Calculated properties

orthorhombic cadmium stannate by DFT-HSE06 => calculated band-gap energy 2.08 eV
cubic LiLuPtSn intermetallic [F-43m, #216] by DFT (LDA) => mean atomic volume 17.2 Å^3/atom
hexagonal MgSrCu2 intermetallic [P63/mmc, #194] by DFT-PBEsol => ρ_calc 4.441 g/cc, average nearest-neighbor distance 2.697 Å, cell parameter a 4.434 Å, unit-cell parameter c 10.50 Å, average distance from the Sr site to its 8 nearest neighbors 3.301 Å
V5RuGa2 [P-4m2] by DFT-PBEsol => single-crystal elastic constant C33 386.9 GPa, single-crystal elastic constant C44 79.95 GPa, ν_VRH 0.308, speed of sound (longitudinal, polycrystalline) 6.461 km/s, shear sound speed (polycrystalline) 3.400 km/s, θD from elastic constants 480.5 K
rhombohedral LaCsSSe [R3m, #160] by PET-OMat-S (machine-learned potential) => mean atomic volume 34.9 Å^3/atom
tetragonal cesium lithium zinc oxide (CsLiZnO2) [I-4m2, #119] by DFT-r2SCAN => cell parameter a 3.569 Å, unit-cell parameter c 11.93 Å, ρ_calc 5.185 g/cc, average nearest-neighbor distance 2.253 Å, mean Cs–neighbor distance (22 nearest neighbors) 3.456 Å
Rb2TiBr6 [Fm-3m] by r2SCAN+D3(BJ) => E_f -1.90 eV per atom [measured: formation enthalpy -1505 kJ/mol (powder, 298.15 K, National Bureau of Standards evaluation of solution calorimetry)]
Ca2LaS3 [P-3m1] by DFT (LDA) => mean atomic volume 22.3 Å^3/atom
orthorhombic GaIn2Ni3Co3Hf3 [Imm2, #44] by DFT-PBEsol => E_f -0.40 eV per atom
tetragonal Mg2SeTe [I-42d, #122], biaxially strained by -2.4% in the (001) plane by HSE06+BSE => index of refraction n at a wavelength of 589 nm accounting for electron-hole attraction 2.565
HfMo2Si2C5 [P3m1], on the lattice of TiMo2Si2C5 by DFT-PBEsol => electronic DOS in a window of about ±0.2 eV centered on the Fermi energy 0.347 states/eV per atom
NiAs-type magnesium selenide, biaxially strained by -0.75% in the (0001) plane by MS0 => calculated band-gap energy 3.11 eV [measured: unstrained MgSe (zincblende, F-43m): band gap 4.0 eV]
tetragonal WPd2In intermetallic [P4/mmm, #123] by DFT-PBEsol => mean atomic volume 15.9 Å^3/atom
tetragonal Y3Ru2Ga intermetallic [P4/mmm, #123] by GAM => mean atomic volume 21.2 Å^3/atom
rhombohedral strontium vanadium fluoride (SrVF6) [R-3m, #166], under biaxial strain of +2% in the (11-20) plane, other dimensions fixed by DFT-PBEsol => maximum atom-resolved spin moment 0.814 Bohr magnetons, energy difference ΔE with respect to the unstrained lattice 3.780 meV/atom, mean in-plane stress (negative in compression) 2.210 GPa
tetragonal Cu2Sr2GeSi [P4mm, #99] by DFT-PBEsol => lowest zone-centre optic mode frequency (negative when imaginary) 64.87 cm-1, basal-plane resistivity due to electron-phonon scattering at 300 K 21.01 micro-ohm cm, phonon-limited resistivity along the c axis at 300 K 141.3 micro-ohm cm, e-ph coupling constant 0.395, electron mean free path λ (300 K) 6.366 nm
tetragonal AlZnBO4 [I-4, #82], biaxially strained by +0.8% in the (001) plane by DFT-PBEsol => calculated band-gap energy 3.96 eV
rhombohedral YNiAuZn intermetallic [R3m, #160], biaxially strained by +0.75% in the (0001) plane by DFT-r2SCAN (remark: without LO-TO splitting) => top zone-centre optical mode 209 cm-1
tetragonal nickel gallium germanide (NiGaGe) [P4/nmm, #129] by PBEsol+DMFT => maximum dynamically screened moment of a d shell in the paramagnetic state 0.046 Bohr magnetons, largest unscreened (instantaneous) d-shell local moment 0.968 Bohr magnetons, effective mass enhancement 1.107
Al4PN2Sb [Pm] by DFT-r2SCAN => ρ_calc 3.857 g/cc, average nearest-neighbor distance 2.056 Å, cell parameter a 4.830 Å, unit cell dimension b 3.315 Å, unit-cell parameter c 7.762 Å, angle between the a and c axes of the conventional cell 90.83 deg
cubic RhPt3 intermetallic [Pm-3m, #221] by DFT-HSE06 => mean atomic volume 14.7 Å^3/atom
monoclinic PbSi3Ge4 [Pm, #6] by DFT-r2SCAN => mean atomic volume 23.6 Å^3/atom
BaAl2O4 [P6322], +1.5% uniaxial strain along [1-100] by DFT-r2SCAN (remark: without LO-TO splitting) => top zone-centre optical mode 974 cm-1
rhombohedral calcium indium lead bromide (CaIn2PbBr6) [R3, #146], -1.5% axial strain in the [0001] direction by SevenNet-0 (machine-learned potential) => mean atomic volume 37.4 Å^3/atom
monoclinic tin germanide (SnGe3) [Cm, #8] by GFN1-xTB (tight binding) => highest zone-center phonon frequency of the computed cell 248.3 cm-1
A15 niobium-germanium [Pm-3n, #223], -0.75% axial strain in the [110] direction by DFT-r2SCAN (remark: doubtful: the cells may differ in a second way, such as a distortion that only some of them made, so their differences needn't come from the stated change) => shortest Ge–X distance (X in the first shell) 2.872 Å
hexagonal cesium lutetium selenide (CsLuSe2) [P63/mmc, #194], keeping the CsLuS2 lattice by DFT-HSE06 => calculated band-gap energy 2.40 eV
trigonal Ni3Al2Sn intermetallic [P-3m1, #164] by DFT-HSE06 => E_f -0.50 eV per atom
tetragonal SrBaCl2Br2 [P4mm, #99] by DFT-PBEsol => mean atomic volume 31.9 Å^3/atom
tetragonal TaLiNaCsS4 [I-4, #82], pressurized to 4 GPa by AM05 => mean atomic volume 24.3 Å^3/atom
rhombohedral Ge8S3SeTe4 [R-3m, #166] by DFT-PBEsol => mean atomic volume 22.6 Å^3/atom
tetragonal NiSe (nickel selenide) [P42/mmc, #131] by TM => mean atomic volume 18.1 Å^3/atom [measured: NiSe (P63/mmc): volume 15.55 Å³/atom (diffraction)]